formula & symmetry & system & method & remark & highest zone-center phonon [cm⁻¹] & measured \\
\hline
In$_{3}$Ga$_{2}$As$_{4}$Bi & R3m & - & PET-OMAD-S (machine-learned potential) & without LO-TO splitting & 248 & - \\
SrAuAs & P$\bar{6}$m2 & - & DFT (PBEsol) & without LO-TO splitting & 172 & - \\
Ti$_{3}$Zn$_{2}$In & Cmmm & - & HSE06 hybrid DFT & without LO-TO splitting & 259 & - \\
TiNbRu$_{3}$Al & Amm2 & - & PET-MAD-S 1.6 (machine-learned potential) & without LO-TO splitting & 309 & - \\
Au5SiSb & P4/mmm & - & MACE-MPA-0 (machine-learned potential) & without LO-TO splitting & 220 & - \\
LuCo$_{2}$Ge$_{2}$ & I4/mmm & - & MACE-MPA-0 (machine-learned potential) & without LO-TO splitting & 269 & - \\
Y$_{2}$ZnIn & Fm$\bar{3}$m & - & DFT-LDA & without LO-TO splitting & 162 & - \\
MnAlTe & F$\bar{4}$3m & with the lattice vectors of MnRhTe & MACE-MPA-0 (machine-learned potential) & without LO-TO splitting & 197 & - \\
NaCdClBr$_{2}$ & P2$_{1}$/m & - & MACE-MPA-0 (machine-learned potential) & without LO-TO splitting & 217 & - \\
HfS2 & P63mc & - & optB88-vdW & without LO-TO splitting & 329 & HfS2 (P-3m1): highest zone-centre phonon 338 cm⁻¹ (Raman at room temperature) \\
SrAu$_{2}$MgGe & Imm2 & - & DFT (PBEsol) & without LO-TO splitting & 247 & - \\
LaMoN$_{3}$ & Pmc2$_{1}$ & -0.8% strain applied along the [010] axis & DFT (PBEsol) & without LO-TO splitting & 918 & - \\
TiIrRhIn & I$\bar{4}$m2 & ε$_{biax}$ = +1% in the (001) plane & r2SCAN meta-GGA & without LO-TO splitting & 233 & - \\
BaCa$_{2}$P$_{2}$ & P$\bar{3}$m1 & uniaxial strain ∥ [11$\bar{2}$0]: +3%, transverse dimensions constant & r2SCAN meta-GGA & without LO-TO splitting & 236 & - \\
LaYGe$_{2}$ & Amm2 & - & DFT (PBEsol) & without LO-TO splitting & 191 & - \\
ZrNi$_{2}$P$_{2}$ & I4/mmm & ε$_{biax}$ = +1% in the (100) plane & HSE12s & without LO-TO splitting & 475 & - \\
CdSiF$_{6}$ & R$\bar{3}$ & ε$_{biax}$ = -2% in the (10$\bar{1}$0) plane & SevenNet-0 (machine-learned potential) & without LO-TO splitting & 683 & - \\
cubic BAs & F$\bar{4}$3m & -0.8% strain applied along the [110] axis & DFT (PBEsol) & without LO-TO splitting & 698 & unstrained BAs (zinc blende, F-43m): highest zone-centre phonon 697.7 cm⁻¹ (single crystal, Raman spectroscopy) \\
SrPt2ZnCd & I-4m2 & - & DFT (PBEsol) & without LO-TO splitting & 164 & - \\
RbPbIrH6 & P3m1 & - & r2SCAN meta-GGA & without LO-TO splitting & 2065 & - \\
Nb5Sn & Cmmm & - & PET-OMAD-S (machine-learned potential) & without LO-TO splitting & 235 & - \\
ordered Ga$_{0.75}$Al$_{0.25}$P$_{0.25}$As$_{0.75}$ & R3m & ε$_{biax}$ = -2.4% in the (11$\bar{2}$0) plane & HSE06 hybrid DFT & without LO-TO splitting & 405 & - \\
InN & - & - & AM05 & doubtful: the result may have an error that comes from the set-up or the analysis; without LO-TO splitting & 556 & InN (F-43m): highest zone-centre phonon 457 cm⁻¹ (film, Raman scattering) \\
Cu2RhAl3 & Cmmm & - & DFT (PBEsol) & without LO-TO splitting & 340 & - \\